First-principles data

Task: estimate the GW (G0W0 from r2SCAN) result for wolframite-type MgWO4 (+1% biaxial strain in the (001) plane).
Answer: theoretical band gap 5.4 eV
In experiments on unstrained MgWO4 (wolframite, monoclinic, P2/c), the band gap is 4.06 eV.

Q: What does DD-r2SCANH give for CdSn2O2Br2 [C2/m]?
A: The theoretical band gap is 3.3 eV.

Task: estimate the rVV10 result for C10H4F3NO2S [P21/c] (at 4 GPa).
Answer: theoretical band gap 2.5 eV

Task: estimate the rVV10 result for Cu2MnGeS4 [I-42m].
Answer: theoretical band gap 0.0 eV
When Cu2MnGeS4 (orthorhombic wurtz-stannite, Pmn21) is measured, the band gap is 2.21 eV (powder, diffuse reflectance UV-vis-NIR).

Q: What does vdW-DF-C09 give for SrCaIrAuIn4 [P1]?
A: The theoretical band gap is 0.0 eV.

Q: What does AK13 give for BaSrHfS4 [I4mm]?
A: The theoretical band gap is 1.5 eV.

Task: estimate the HSE06 result for CaMg2S3 [C2/c].
Answer: theoretical band gap 4.2 eV

Task: estimate the HSE12s result for PbMnWO6 [P312] (spins parallel).
Answer: theoretical band gap 1.8 eV

Q: What does r2SCAN give for WTiPt2 [Cmmm]?
A: The theoretical band gap is 0.0 eV.

Q: What does HSEsol give for La2Sn2O7 [Fd-3m] (+3% uniaxial strain along [110], other dimensions held)?
A: The theoretical band gap is 4.0 eV.
In the lab, unstrained La2Sn2O7 (pyrochlore, Fd-3m) shows a band gap of 4.5 eV.

Task: estimate the r2SCAN+rVV10 result for V5W2Cr [I4/mmm].
Answer: theoretical band gap 0.0 eV

Task: estimate the vdW-DF2 result for AlAs [Cmcm] (remark: doubtful).
Answer: theoretical band gap 0.0 eV
In the lab, AlAs (F-43m) shows a band gap of 2.2 eV (298 K).

Q: What does PBEsol+DMFT give for Li2MnCl4 [I-42m]?
A: The theoretical band gap is 5.8 eV.

Q: What does DD-PBE0 give for AgAuB2O4 [C2]?
A: The theoretical band gap is 4.1 eV.

Task: estimate the DD-PBE0 result for M-GdNbO4 (+3% biaxial strain in the (001) plane).
Answer: theoretical band gap 5.7 eV
In the lab, unstrained GdNbO4 (monoclinic fergusonite, C2/c) shows a band gap of 4.93 eV (powder, UV-vis diffuse reflectance).

Task: estimate the r2SCAN result for EuMg5 [Cmmm] (remark: not the ground state).
Answer: theoretical band gap 0.0 eV